First-principles data

tetragonal magnesium silver antimonide (I-4c2) | r²SCAN+rVV10 | volume 22.1 Å³ per atom; vs measured: volume 22.27 Å³/atom (diffraction)